Formula	Space group	Case	Method	Calculated band gap [eV]	experiment
MoWSe$_2$Te$_2$	Pm	freestanding sheet, 2 layers thick	LDA	1.13	-
tin platinum sulfide SnPt$_3$S$_8$	P$\bar{3}$m1	freestanding sheet, 2 layers thick	HSE06	1.67	-
corundum-type In2O3	R-3c	-	r²SCAN	1.53	band gap 3.0 eV (corundum type, approximate)
InGaAl4P6	P3m1	-	HSE06@PBE	1.84	-
tin monocarbide	-	freestanding sheet	PBE+D3(BJ)	0.92	-
(11$\bar{2}$0)-oriented CuPt-ordered In$_{0.5}$Al$_{0.5}$P surface	-	d$_{slab}$ = 6.1 Å	HSE06	1.28	In0.5Al0.5P (alloy, F-43m): smallest direct gap 2.69 eV (film, 5 K)
(110)-oriented zinc-blende scandium(III) nitride surface	-	d$_{slab}$ = 10.3 Å	r2SCAN+rVV10	1.82	bulk ScN (Fm-3m): band gap 0.9 eV
tungsten tantalum molybdenum selenide W$_2$TaMoSe$_8$	-	freestanding sheet	GFN1-xTB (tight binding)	0.00	-
6H-CdI2	P-3m1	sheet, 3 layers	r2SCAN+rVV10	2.60	bulk CdI2 (phase not stated): band gap 3.48 eV
ordered CdSe$_{0.75}$Te$_{0.25}$	Pmm2	-	HSE06	1.38	-
spinel cadmium aluminum oxide	-	-	WC	2.51	-
BaSrTiHfO6	I-4	-	r2SCANh	3.87	-